DFT results

Calculations on BaEu₂Au₂Sb₂ (No. 71) with GGA-PBE yield a mass density of 8.37 g cm⁻³, an energy above the lowest-energy combination of other phases of 33 meV per atom, a cohesion energy of 3.40 eV/atom and a DOS(E_F) of 0.70 per eV per atom.
Calculations on SrTaSbO₆ (No. 188) with r²SCAN yield a mass density of 6.13 g cm⁻³, an energy above the lowest-energy combination of other phases of 59 meV per atom and a cohesion energy of 5.89 eV/atom.
Calculations on NiMnI₂ (No. 160) with r2SCAN+rVV10 yield a cell volume per atom of 25.7 Å3/atom.
Calculations on ZrVF₆ (No. 225) with GGA-PBEsol yield a cell volume per atom of 16.5 Å3/atom. In the lab, it shows a volume of 16.74 Å³/atom (diffraction).
Calculations on Lu7Ru2Te2 (Imm2) (no spin) with r²SCAN yield a mass density of 10.26 g cm⁻³, a cohesion energy of 5.08 eV/atom and a DOS(E_F) of 0.711 per eV per atom.
Calculations on Ra2BaTeO6 (Fm-3m) with DD-r2SCANH with spin-orbit coupling yield a theoretical band-gap energy of 6.37 eV.
Calculations on Hg₂SO₄ (No. 13) with DD-r2SCANH with spin-orbit coupling yield a DD-r2SCANH minimum direct gap minus fundamental gap of 0.90 eV.
Calculations on Mg₃O(CN₂)₂ (No. 164) with r²SCAN yield a static dielectric constant κ of 9.0.